{"compound": "BrCN", "space_group": "P4/nmm, No. 129", "expt.": "BrCN (Pmmn): highest zone-centre phonon = 2190 cm⁻¹ (polycrystal, 78 K, Raman)", "method": "vdW-DF3-opt1", "remark": "without LO-TO splitting", "ω_max(Γ) [1/cm]": 2204}
{"compound": "MgPd2Y3", "space_group": "P4/mmm, No. 123", "method": "SevenNet-0 (machine-learned potential)", "remark": "without LO-TO splitting", "ω_max(Γ) [1/cm]": 183}
{"compound": "CrRh2S4", "space_group": "Fd-3m, No. 227", "method": "vdW-DF2", "remark": "without LO-TO splitting", "ω_max(Γ) [1/cm]": 287}
{"compound": "Na2NbS4V", "space_group": "P-6m2, No. 187", "method": "DFT (r2SCAN)", "remark": "without LO-TO splitting", "ω_max(Γ) [1/cm]": 429}
{"compound": "Pb2NiF6", "space_group": "P-3m1", "method": "PBEsol+U", "remark": "without LO-TO splitting", "ω_max(Γ) [1/cm]": 488}
{"compound": "CrFe2Mn", "space_group": "Fm-3m, No. 225", "method": "DFT (PBEsol)", "remark": "without LO-TO splitting", "ω_max(Γ) [1/cm]": 269}
{"compound": "BiOPSr4", "space_group": "I4mm, No. 107", "method": "DFT (PBEsol)", "remark": "without LO-TO splitting", "ω_max(Γ) [1/cm]": 323}
{"compound": "C6H2Br2N2O", "space_group": "P212121, No. 19", "method": "rVV10", "remark": "without LO-TO splitting", "ω_max(Γ) [1/cm]": 3129}
{"compound": "Y3CoAg2", "space_group": "P4/mmm", "method": "MACE-MPA-0 (machine-learned potential)", "remark": "without LO-TO splitting", "ω_max(Γ) [1/cm]": 160}
{"compound": "Al2Ge2KNa", "space_group": "P4mm, No. 99", "system": "at 2 GPa", "method": "PET-OMAD-S (machine-learned potential)", "remark": "without LO-TO splitting", "ω_max(Γ) [1/cm]": 329}
{"compound": "Br2H4O2Sr", "space_group": "C2/m, No. 12", "method": "MACE-MPA-0 (machine-learned potential)", "remark": "doubtful: it relaxed to a cell whose proportions differ from the given one's by over 8%; without LO-TO splitting", "ω_max(Γ) [1/cm]": 3465}
{"compound": "Co5FeZn2", "space_group": "I4/mmm, No. 139", "method": "MACE-MPA-0 (machine-learned potential)", "remark": "without LO-TO splitting", "ω_max(Γ) [1/cm]": 250}
{"compound": "Ag2HgGeSe3Te", "space_group": "Cm", "method": "PET-OMat-S (machine-learned potential)", "remark": "without LO-TO splitting", "ω_max(Γ) [1/cm]": 239}
{"compound": "Au2PdY4Zn", "space_group": "R-3m, No. 166", "method": "DFT (PBEsol)", "remark": "without LO-TO splitting", "ω_max(Γ) [1/cm]": 164}
{"compound": "IrMo8", "space_group": "I4/mmm, No. 139", "method": "PET-OMat-S (machine-learned potential)", "remark": "without LO-TO splitting", "ω_max(Γ) [1/cm]": 238}
{"compound": "CdNa2Sb2Sr", "space_group": "P-4m2, No. 115", "method": "DFT (PBEsol)", "remark": "without LO-TO splitting", "ω_max(Γ) [1/cm]": 171}